Computed values

| compound | symmetry | case | method | remark | result | experiment |
|---|---|---|---|---|---|---|
| K2CdSiSe4 | I-4 | - | PET-OMAD-S (machine-learned potential) | - | energy of formation -0.8 eV per atom | - |
| TeO<sub>2</sub>Se | P4/mmm | - | PET-OMat-S (machine-learned potential) | - | elastic constant C44 12.48 GPa; Poisson's ratio (Hill average) 0.226 | - |
| BiSbSe3 | - | sheet, -1.2% biaxial strain in its plane | DFT-PBE | - | ionization potential 5.7 eV | - |
| AgCu<sub>3</sub>Br<sub>4</sub> | P-43m | (001) in-plane biaxial strain of -1% | GLLB-SC | - | calculated band gap 2.1 eV | - |
| MnTiSr<sub>2</sub>O<sub>6</sub> | P4/mmm | uniaxially strained by +1% along [100] | DFT-PBEsol | not the ground state | net moment 0.3 μB per atom | - |
| ZrHfN<sub>2</sub>Br<sub>2</sub> | - | 2D slab, ΔL/L<sub>0</sub> = +6% along the in-plane direction orthogonal to a shortest lattice vector, other dimensions clamped | DFT-PBE | doubtful | electron affinity 4.5 eV | - |
| TaNbP2 | R-3m | on the lattice of TaNbAs2 | WC | - | density of states within about 0.2 eV of the Fermi level 0.883 states/eV per atom | - |
| TaInSr<sub>2</sub>O<sub>6</sub> | C2/m | (100) in-plane biaxial strain of +1% | DFT-PBE | - | longest distance from Sr to its first shell of neighbours 2.651 Å; strain normal to the (100) plane -0.730 % | - |
| WFe | Cmmm | -1.2% biaxial strain in the (001) plane | DFT-PBEsol | - | lattice constant a 3.091 Å; lattice constant b 4.138 Å; lattice constant c 4.120 Å; density 15.10 g/cm³; mean distance to the nearest neighbour 2.576 Å; shortest distance from W to its first shell of neighbours 2.576 Å | - |
| orthorhombic ZnSb | Pbca | - | DFT-PBEsol | - | density 6.526 g/cm³; mean distance to the nearest neighbour 2.638 Å; lattice constant a 6.155 Å; lattice constant b 7.674 Å; lattice constant c 8.064 Å; mean distance from the Zn site to its 5 nearest neighbours 2.704 Å | density 6.383 g/cm³, a = 6.205, b = 7.746, c = 8.103 Å (orthorhombic ZnSb, 300 K, powder XRD, on the paper's own axes) |
| Ga<sub>2</sub>In<sub>3</sub> | C2/m | - | MACE-MPA-0 (machine-learned potential) | doubtful | lowest optical phonon at the zone centre (negative if imaginary) 28.78 cm⁻¹ | - |
| MnCoAs<sub>2</sub> | Pmn2<sub>1</sub> | at a pressure of 4 GPa | DFT-PBEsol | - | net moment 0.3 μB per atom | - |
| Al<sub>2</sub>In<sub>2</sub>ScYN<sub>6</sub> | P3m1 | ε = +1% along [0001], all other strain components zero | DFT-PBEsol | - | calculated band gap 1.4 eV | - |
| MoZr<sub>3</sub>Hf<sub>2</sub>N<sub>6</sub> | Cm | (100) in-plane biaxial strain of -0.75% | PET-OMat-S (machine-learned potential) | - | volume 11 Å³ per atom | - |
| Se | P3<sub>1</sub>21 | - | DFT (LDA) | - | volume 23 Å³ per atom | volume 26.10 Å³/atom (diffraction) |
| wurtzite BeTe | - | ε = +1.5% along [11-20], all other strain components zero | DFT-PBEsol | - | lowest optical phonon at the zone centre (negative if imaginary) 65.38 cm⁻¹; mean electronic relative permittivity 7.461 | unstrained BeTe (F-43m): electronic permittivity 6.9 |
| ScLuAl2O6 | P-3m1 | - | DFT-PBE | - | volume 11 Å³ per atom | - |
| Bi<sub>4</sub>Pt | P4/nbm | [110]–[001] shear strain: +5.4% | DFT (r2SCAN) | - | calculated band gap 0.0 eV | - |
| GaInNSb | P3m1 | +1% (0001) biaxial strain, out-of-plane dimension fixed | DFT (LDA) | - | density of states within about 0.2 eV of the Fermi level 0.213 states/eV per atom | - |
| VTa<sub>2</sub>C<sub>3</sub> | Immm | (001) in-plane biaxial strain of -1.2% | DFT-PBE | - | volume 10 Å³ per atom | - |
| GaInSeTe | R3m | (0001) in-plane biaxial strain of +1.5% | HSE06@PBE | - | calculated band gap 0.3 eV | - |
| Ti2PtPdSi2 | Pmn21 | +3% biaxial strain in the (100) plane, other dimensions held | DFT (r2SCAN) | - | mean distance to the nearest neighbour 2.533 Å; shortest distance from Si to its first shell of neighbours 2.456 Å; longest distance from Si to its first shell of neighbours 2.817 Å | - |
| Sn<sub>3</sub>Ge<sub>3</sub>N<sub>8</sub> | P-6 | uniaxially strained by +1% along [1-100] | DFT-PBEsol | doubtful | hole mass (harmonic mean over directions) 1.728 m_e | - |
| MnCdSe<sub>2</sub> | Cm | - | DFT-PBEsol | - | lattice constant a 7.166 Å; lattice constant b 4.209 Å; lattice constant c 6.838 Å; density 5.238 g/cm³; mean distance to the nearest neighbour 2.518 Å; β of the conventional cell 90.62 ° | - |
| In2GaAs3 | I-4m2 | - | DFT (r2SCAN) | doubtful: the result may have an error that comes from the set-up or the analysis | elastic constant C44 -30.08 GPa | - |
| AlGa<sub>2</sub>N<sub>3</sub> | Cm | - | DFT-PBEsol | - | energy of formation -0.9 eV per atom | - |
| CdMgTe<sub>2</sub> | P3m1 | - | PBE0@PBE | - | calculated band gap 2.6 eV | - |
| ZrHfBa<sub>2</sub>O<sub>6</sub> | P4/mmm | - | hybrid DFT (HSE06) | - | calculated smallest direct gap 5.012 eV | - |
| Al<sub>3</sub>PAs<sub>2</sub> | P3m1 | - | GFN1-xTB (tight binding) | - | elastic constant C44 26.39 GPa; Poisson's ratio (Hill average) 0.303; Vickers hardness (empirical estimate) 4.688 GPa; longitudinal speed of sound in a polycrystal 5.708 km/s; transverse speed of sound in a polycrystal 3.037 km/s; elastic Debye temperature 363.2 K | - |
| Au<sub>3</sub>CsO<sub>2</sub> | P-3m1 | (10-10) in-plane biaxial strain of -0.75% | DFT-PBE | - | calculated smallest direct gap 1.956 eV | - |
| VNiK<sub>2</sub>F<sub>8</sub> | P2/c | - | DFT (r2SCAN) | - | largest spin moment on one atom 1.740 μB | - |
| Ta<sub>2</sub>O<sub>5</sub> | Cmmm | (010) in-plane biaxial strain of -0.5% | PET-MAD-S 1.6 (machine-learned potential) | - | volume 14 Å³ per atom | unstrained Ta2O5 (Pmmm): volume 12.73 Å³/atom (diffraction) |